With MACE-MPA-0 (machine-learned potential), we obtain for SrCuTe₂ in Cmcm (remark: without LO-TO splitting) a highest-frequency Γ mode without LO–TO splitting of 229 1/cm.
With MEAM (force field), we obtain for FeCo₄Ni₂ in R3m (remark: doubtful: the cell isn't fully relaxed; without LO-TO splitting) a highest-frequency Γ mode without LO–TO splitting of 379 1/cm.
Calculations on Cu₂Ga₂Sn in P-3m1 with r²SCAN (remark: without LO-TO splitting) yield a highest-frequency Γ mode without LO–TO splitting of 176 1/cm.
With PBEsol, we obtain for CoCu₂Sn₄ in C2/m (remark: without LO-TO splitting) a highest-frequency Γ mode without LO–TO splitting of 255 1/cm.
With rVV10, we obtain for C₁₂H₁₆NiO₂S₈ in P-1 (at 4 GPa) (remark: without LO-TO splitting) a highest-frequency Γ mode without LO–TO splitting of 3072 1/cm.
Calculations on CuCrS₂ in P6₃/mmc with MACE-MPA-0 (machine-learned potential) (remark: without LO-TO splitting) yield a highest-frequency Γ mode without LO–TO splitting of 454 1/cm.
Measurements on ZrGeO4 (I41/a) find a highest zone-centre phonon of 802 cm⁻¹ (powder, Raman spectroscopy). With SevenNet-0 (machine-learned potential), we obtain for ZrGeO₄ in Cmmm (remark: without LO-TO splitting) a highest-frequency Γ mode without LO–TO splitting of 750 1/cm.
With PBEsol, we obtain for Na₂Al₂SeS₃ in C2 (remark: without LO-TO splitting) a highest-frequency Γ mode without LO–TO splitting of 447 1/cm.
With GFN1-xTB (tight binding), we obtain for hcp Cu in P63/mmc (+4.5% biaxial strain in the (0001) plane) (remark: without LO-TO splitting) a highest-frequency Γ mode without LO–TO splitting of 156 1/cm.
Calculations on CH₆BF₄N₃ in R3m with r2SCAN+D3(BJ) (remark: without LO-TO splitting) yield a highest-frequency Γ mode without LO–TO splitting of 3633 1/cm.
With rVV10, we obtain for C₅₀H₄₈N₆Se₂ in P-1 (remark: without LO-TO splitting) a highest-frequency Γ mode without LO–TO splitting of 3172 1/cm.
Calculations on PbZnOTe in P63mc with PBEsol (remark: without LO-TO splitting) yield a highest-frequency Γ mode without LO–TO splitting of 534 1/cm.
Calculations on InAl₃BP₅ in R3m with PET-MAD-S 1.6 (machine-learned potential) (remark: without LO-TO splitting) yield a highest-frequency Γ mode without LO–TO splitting of 702 1/cm.
Experimentally, CH4N2O (P-421m) has a highest zone-centre phonon of 3453 cm⁻¹ (film, FTIR transmission). With LDA, we obtain for tetragonal urea (CH₄N₂O) (at 6 GPa) (remark: without LO-TO splitting) a highest-frequency Γ mode without LO–TO splitting of 3375 1/cm.
With LDA, we obtain for TiNi₂Ga in P4/mmm (remark: without LO-TO splitting) a highest-frequency Γ mode without LO–TO splitting of 311 1/cm.
With MACE-MPA-0 (machine-learned potential), we obtain for Mn₃Au₄In in I4/mmm (remark: not the ground state; without LO-TO splitting) a highest-frequency Γ mode without LO–TO splitting of 188 1/cm.
With MACE-MPA-0 (machine-learned potential), we obtain for Ta₃Mn₂Pd in P4/mmm (remark: without LO-TO splitting) a highest-frequency Γ mode without LO–TO splitting of 213 1/cm.
With MACE-MPA-0 (machine-learned potential), we obtain for V₄CrRu in P4/mmm (remark: without LO-TO splitting) a highest-frequency Γ mode without LO–TO splitting of 317 1/cm.
With PBEsol, we obtain for chalcopyrite AuInTe₂ (remark: without LO-TO splitting) a highest-frequency Γ mode without LO–TO splitting of 165 1/cm.
Calculations on Ag3In4 in R-3m with PET-OMAD-S (machine-learned potential) (remark: without LO-TO splitting) yield a highest-frequency Γ mode without LO–TO splitting of 163 1/cm.
Calculations on Co₅Ag₃ in Pmm2 with EAM (force field) (remark: without LO-TO splitting) yield a highest-frequency Γ mode without LO–TO splitting of 261 1/cm.
Calculations on Ca2InGaN2 in P4mm with SevenNet-0 (machine-learned potential) (remark: without LO-TO splitting) yield a highest-frequency Γ mode without LO–TO splitting of 575 1/cm.
Calculations on AuIn₂AsS₂ in I-4m2 with PBEsol (remark: without LO-TO splitting) yield a highest-frequency Γ mode without LO–TO splitting of 288 1/cm.
Calculations on In₃Ga₂P₂Bi₃ in R3m with PET-OMat-S (machine-learned potential) (remark: without LO-TO splitting) yield a highest-frequency Γ mode without LO–TO splitting of 293 1/cm.
Calculations on CdHgZnS3 in P3m1 with PBEsol (remark: without LO-TO splitting) yield a highest-frequency Γ mode without LO–TO splitting of 321 1/cm.
With PET-OMAD-S (machine-learned potential), we obtain for Y₃In₃ZrTe₈ in R-3m (remark: without LO-TO splitting) a highest-frequency Γ mode without LO–TO splitting of 195 1/cm.
With r²SCAN, we obtain for LaAuPb in P6₃mc (+2.25% shear strain between [1-100] and [0001]) (remark: without LO-TO splitting) a highest-frequency Γ mode without LO–TO splitting of 138 1/cm.
Calculations on GaBN₂ in R3m with PET-OMAD-S (machine-learned potential) (remark: without LO-TO splitting) yield a highest-frequency Γ mode without LO–TO splitting of 1057 1/cm.
Calculations on MgCo6GaC2 in Fm-3m with PET-OMat-S (machine-learned potential) (remark: without LO-TO splitting) yield a highest-frequency Γ mode without LO–TO splitting of 738 1/cm.
With LDA, we obtain for YP in Fm-3m (remark: without LO-TO splitting) a highest-frequency Γ mode without LO–TO splitting of 264 1/cm.
With MACE-MPA-0 (machine-learned potential), we obtain for Ta₅CN₄ in R-3m (remark: without LO-TO splitting) a highest-frequency Γ mode without LO–TO splitting of 584 1/cm.
With SevenNet-l3i5 (machine-learned potential), we obtain for PbTi2SnO6 in Amm2 (remark: without LO-TO splitting) a highest-frequency Γ mode without LO–TO splitting of 802 1/cm.